DFT results

Crystal; Symmetry; Case; Theory; Remark; Result; measured
Mn2Co4Al3In3; I4/mmm; -; r2SCAN; doubtful: two programs disagree under PBEsol; net spin moment 0.82 μB/atom; -
SrLaAuS3; Cmcm; on the lattice of SrYAuS3; PBEsol; without LO-TO splitting; highest-frequency Γ mode without LO–TO splitting 301 cm⁻¹; -
Ca2MgCo2; Immm; on the lattice of Ca2MgRh2; SevenNet-0 (machine-learned potential); "doubtful: it relaxed to a cell whose proportions differ from the given one's by over 8%; without LO-TO splitting"; highest-frequency Γ mode without LO–TO splitting 238 cm⁻¹; -
Nb2Pd3; Immm; -; r²SCAN+SOC; -; mean density of states in a window of roughly ±0.2 eV centred on EF 0.688 states/eV per atom; -
Cd6HgSe3Te4; R3m; -; Stillinger-Weber (force field); -; V/N 31.2 Å^3/atom; -
GeTe; R-3m; -; r²SCAN+rVV10; -; V/N 28.4 Å^3/atom; GeTe (Fm-3m): volume = 27.16 Å³/atom (diffraction)
MgMoPd6; P4/mmm; -; r2SCAN; -; formation enthalpy -0.30 eV atom⁻¹; -
Ti3Pb; P63/mmc; -; PBEsol; without LO-TO splitting; highest-frequency Γ mode without LO–TO splitting 261 cm⁻¹; -
K2O; Pnma; -; optB88-vdW; -; computed energy gap 2.34 eV; -
anatase TiO2; -; -0.8% uniaxial strain along [001]; Buckingham (force field); -; min. optical phonon freq. at Γ (imag. as negative) 227.2 cm⁻¹; -
Ba2Te2SeS; P1; +1.2% biaxial strain in the (001) plane; vdW-DF; -; V/N 39.9 Å^3/atom; -
β-GaS; -; +3.6% shear strain between [1-100] and [0001]; evGW0@r²SCAN; -; computed energy gap 2.89 eV; unstrained GaS (P63/mmc): band gap = 2.5 eV
SrHfV2O8; C2/m; -1.5% uniaxial strain along [001]; r2SCAN; -; "min. optical phonon freq. at Γ (imag. as negative) 39.76 cm⁻¹; average high-frequency dielectric constant 3.618; zero-frequency electronic refractive index (directional average) 1.902"; -
Ta3MoO6; R3; on the lattice of V3MoO6; PBEsol; -; mean density of states in a window of roughly ±0.2 eV centred on EF 0.541 states/eV per atom; -
YPd2P2; P4/mmm; -; PBEsol; -; compression modulus 142 GPa; -
BaCu2Al; R-3m; -; PET-MAD-S 1.6 (machine-learned potential); -; formation enthalpy -0.22 eV atom⁻¹; -